DFT (r2SCAN) gives cubic Ba1 Ca1 Fe1 O6 Sr1 [F-43m] a net spin moment of 0.40 μB/atom.
DFT (r2SCAN) gives orthorhombic Co1 Fe1 [Pnma] a net spin moment of 2.29 μB/atom. As measured, Fe0.5Co0.5 (Pm-3m) has a saturation moment per atom of 2.42 μB (magnetization).
DFT (r2SCAN) predicts that hexagonal In1 Pt1 U1 [P-62m] (+4.5% biaxial strain in the (10-10) plane, other dimensions held) has a net spin moment of 0.88 μB/atom. In experiments on unstrained In1 Pt1 U1 (Fe2P type, P-62m), the saturation moment per atom is 0.0833 μB (polycrystal, 4.2 K, spontaneous moment).
r2SCAN+rVV10 gives B2 MnNi [Pm-3m] a net spin moment of 0.00 μB/atom.
hybrid DFT (HSE06) predicts that tetragonal As1 Sb1 U1 [P4/nmm] has a net spin moment of 0.00 μB/atom.
mBEEF gives cupric molybdate-III [P-1] (+2% biaxial strain in the (001) plane) a net spin moment of 0.17 μB/atom.
r2SCAN+SOC gives Pb2FeTaO6 [P4/mmm] (-3.6% biaxial strain in the (110) plane) (remark: not the ground state) a net spin moment of 0.48 μB/atom.
optPBE-vdW predicts that NbCo3NiAg [R3m] has a net spin moment of 0.34 μB/atom.
BLYP predicts that MnFe5Pd2 [Pmmm] has a net spin moment of 2.26 μB/atom.
DFT-PBEsol predicts that cubic Al1 Co2 W1 [Fm-3m] has a net spin moment of 0.45 μB/atom.
DFT-PBEsol gives MgCo6GaC2 [Fm-3m] (+1.5% uniaxial strain along [111]) a net spin moment of 0.09 μB/atom.
hybrid DFT (HSE06) gives a sheet of CrOCl a net spin moment of 1.00 μB/atom.
r2SCAN+SOC gives orthorhombic C1 Fe1 Y2 [Immm] (spins alternating (001) planes) a net spin moment of 0.00 μB/atom.
rev-vdW-DF2 gives monoclinic Mo2 Pt2 Se5 Te3 [Pm] (on the lattice of Hf2Pt2Se5Te3) a net spin moment of 0.12 μB/atom.
DFT (r2SCAN) predicts that orthorhombic Cu2 Mn1 S4 Ti1 [Fmm2] (on the lattice of Cu2MnZrS4) has a net spin moment of 0.00 μB/atom.
DFT-PBEsol predicts that trigonal Cs2 F6 Mo1 [P-3m1] has a net spin moment of 0.22 μB/atom.
AM05 gives cubic Cs1 F6 Ru1 Tl1 [F-43m] a net spin moment of 0.22 μB/atom.
DFT (r2SCAN) gives tetragonal Br2 Fe2 O4 Sr3 [I4/mmm] (on the lattice of Sr3Fe2O4Cl2) a net spin moment of 0.69 μB/atom.
DFT (r2SCAN) predicts that rhombohedral Al2 Mn1 O6 Ti1 [R3] (+0.5% biaxial strain in the (0001) plane) (remark: not the ground state) has a net spin moment of 0.50 μB/atom.
PBEsol+SOC predicts that tetragonal Bi1 Fr1 Mn1 [P4/nmm] has a net spin moment of 0.00 μB/atom.
hybrid DFT (HSE06) predicts that monoclinic Mn1 Mo1 Se3 Te1 [Pm] (remark: doubtful) has a net spin moment of 0.25 μB/atom.
SOGGA11 gives orthorhombic Cs1 Cu1 Se3 U1 [Cmcm] (+1.5% biaxial strain in the (100) plane) a net spin moment of 0.33 μB/atom.
PBEsol+SOC gives hexagonal Eu1 Pd5 [P6/mmm] a net spin moment of 1.07 μB/atom.
DFT (r2SCAN) gives D03 Mn3Ga (at 4 GPa) a net spin moment of 1.60 μB/atom. In the lab, Mn3Ga (cubic D0_3, Fm-3m) shows a saturation moment per atom of 0.133 μB (film, 300 K, on V-buffered MgO, possible atomic disorder).
PBEsol+SOC gives GdLa2O4Cl [P4/mmm] a net spin moment of 0.87 μB/atom.
hybrid DFT (HSE06) gives triclinic O6 Ru1 Sc1 Sr2 [P-1] (on the lattice of Sr2LaRuO6) a net spin moment of 0.30 μB/atom.
vdW-DF predicts that RuCoCu2Al2 [Fmm2] has a net spin moment of 0.34 μB/atom.
DFT-PBEsol predicts that CaCuFeGe2 [I-4m2] (+2.4% biaxial strain in the (001) plane) (remark: not the ground state) has a net spin moment of 0.45 μB/atom.
hybrid DFT (HSE06) predicts that tetragonal Eu4 O1 Sb2 [I4/mmm] (+1.6% biaxial strain in the (001) plane) has a net spin moment of 4.00 μB/atom.
r2SCAN+SOC predicts that ScFeC2 [Amm2] (-0.8% biaxial strain in the (001) plane) has a net spin moment of 0.35 μB/atom.
DFT-PBEsol gives trigonal Mn1 O6 Sr1 Te1 [P312] a net spin moment of 0.33 μB/atom.
DFT-PBEsol gives hexagonal Ce5 Zn3 [P6_3/mcm] (on the lattice of La5Zn3) a net spin moment of 0.72 μB/atom.